Calculated properties

Formula	Symmetry	Case	Method	Remark	Result	experiment
TaSiC2	Cm	(010) surface, 6.5 Å film	PBEsol	-	work function 4.19 eV	-
trigonal Nb2Ta6Ti	No. 164	molybdenum at the niobium position, 1/8 substitution	r2SCAN	-	substitution energy -0.31 eV	-
TiVC	I-4m2	-	r2SCAN	-	density of states within about 0.4 eV of the Fermi level 0.576 states/eV per atom	-
hexagonal Ga2Mg6Mn	No. 189	-	r2SCAN	not the ground state	net magnetic moment 0.41 μB/atom	-
cubic Se (111)	No. 221	film thickness 9.7 Å	HSE06	-	calculated smallest direct gap 0.994 eV	bulk Se (P3221): smallest direct gap = 1.95 eV (at an unstated temperature)
orthorhombic AuCaSi3Sr	No. 69	silver at the gold position, 1/4 substitution	BEEF-vdW	-	density of states within about 0.4 eV of the Fermi level 0.219 states/eV per atom	-
trigonal BaFeO8S2	No. 147	neutral sulfur-site vacancy, 36 atoms per supercell	HISS	doubtful	calculated widest gap near the Fermi level 1.817 eV; calculated gap between filled and empty levels 1.057 eV; net spin moment of the cell 12 μB; largest spin moment on one atom 3.657 μB	-
Mg2GeO4	Fd-3m	Pd substituting for Ge, 1 in 8	r2SCAN	-	lattice constant a 8.293 Å; mean distance from the doped site to its 4 nearest neighbours 1.983 Å; change in volume per atom 1.658 %	-
hexagonal BiC2GeHf4	No. 187	silicon at the germanium position, 1/4 substitution	r2SCAN	-	lattice constant a 3.362 Å; lattice constant c 13.84 Å; mean distance from the doped site to its 6 nearest neighbours 2.832 Å; change in volume per atom -0.277 %	-
CdZnS2	Pmm2	neutral Cd vacancy (site 1 of 2), 24-atom cell, from the pure elements	HSE06	doubtful: it includes the strain energy of another functional's geometry	formation energy 4.88 eV	-
rhombohedral Al3CoNi2Ru2 (11-20)	No. 160	film thickness 4.1 Å	r2SCAN	-	work function 4.78 eV	-
monoclinic NO3Sc3	No. 11	carbon at the nitrogen position, 1/4 substitution	SCAN+rVV10	-	net spin moment of the cell 0.999 μB; largest spin moment on one atom 0.319 μB	-
rhombohedral ordered Mg0.4Cd0.6Se0.2Te0.8 (11-20)	No. 160	film thickness 4.5 Å	HSE06	-	calculated band gap 3.06 eV	-
orthorhombic PtSi2	No. 58	bismuth at the silicon position, 1/16 substitution	r2SCAN+SOC	-	density of states within about 0.4 eV of the Fermi level 0.308 states/eV per atom	-
CoSBr	C2/m	sheet, 2 layers	HSE06	-	calculated band gap 2.24 eV	-
monoclinic AlGa4InSb6	No. 8	-	HSE06	-	shortest distance between two atoms 2.641 Å	-
trigonal NTaV (11-20)	No. 156	film thickness 4.5 Å	r2SCAN	-	mean distance to the nearest neighbour 1.974 Å; distance between the film's outermost nuclei 3.011 Å; shortest distance between two atoms 1.910 Å	-
trigonal ordered Cd0.75Zn0.25S0.125Se0.875	No. 156	neutral cadmium self-interstitial, 48 atoms per supercell	HSE06	-	largest shift of a host atom 0.155 Å	-
monoclinic N2TiZr2 (010)	No. 12	film thickness 6.9 Å	r2SCAN	-	surface energy 1.70 J/m2	-
hexagonal GaIn2Mg6	No. 189	zinc at the indium position, 1/6 substitution	r2SCAN	-	lattice constant a 7.970 Å; lattice constant c 3.490 Å; mean distance from the doped site to its 11 nearest neighbours 3.024 Å; change in volume per atom -1.566 %	-
tetragonal Al3Ca2MgZn4	No. 115	neutral zinc-on-aluminum antisite defect (5-fold site), 30 atoms per supercell	PBEsol	-	density of states within about 0.4 eV of the Fermi level 0.439 states/eV per atom	-
cubic Ag7Cu5Ti4	No. 215	-	MACE-MPA-0 (machine-learned potential)	doubtful: the cell and its end members may not have kept one structure	energy of mixing from TiCu3 and TiAg3 in the Fm-3m structure 74.06 meV/atom	-
TaAu2Cu	P4mm	(110) surface, 4.1 Å film	PBEsol	-	surface energy 1.76 J/m2	-
cubic InTa3	No. 223	-	HSE06	-	calculated band gap 0.00 eV	-
tetragonal FeO6Pb2Ta (100)	No. 87	film thickness 5.6 Å	HSE06	not the ground state	largest spin moment on one atom 3.979 μB	-
tetragonal Pd2Si2Sr (100)	No. 139	film thickness 6.4 Å	r2SCAN+SOC	-	work function 3.56 eV	-
O4SiZn2-V	No. 74	-	AM05	doubtful: it includes the strain energy of another functional's geometry	formation energy -1.96 eV/atom	O4SiZn2 (R-3): formation enthalpy = -1636.7 kJ/mol (298 K)
orthorhombic HfO3Sr	No. 62	potassium at the strontium position, 1/8 substitution	SCAN+rVV10	doubtful: it includes the strain energy of another functional's geometry	substitution energy 4.90 eV	-
Nb3WSeTe7	Cm	neutral Te vacancy (site 3 of 7), 36-atom cell, from the pure elements	MACE-MPA-0 (machine-learned potential)	doubtful: it includes the strain energy of another functional's geometry	formation energy 1.88 eV	-
Cr3N2	-	(0001)-cut slab, about 7 Å thick, with carbon in place of the outermost nitrogen	PBEsol	-	density of states within about 0.2 eV of the Fermi level 1.015 states/eV per atom	-
monoclinic HfScTe4	No. 10	-	optB88-vdW	-	density of states within about 0.4 eV of the Fermi level 0.403 states/eV per atom	-
NaCl-type SSc	-	germanium at the scandium position, 1/16 substitution	HSE06	-	density of states within about 0.4 eV of the Fermi level 0.387 states/eV per atom	-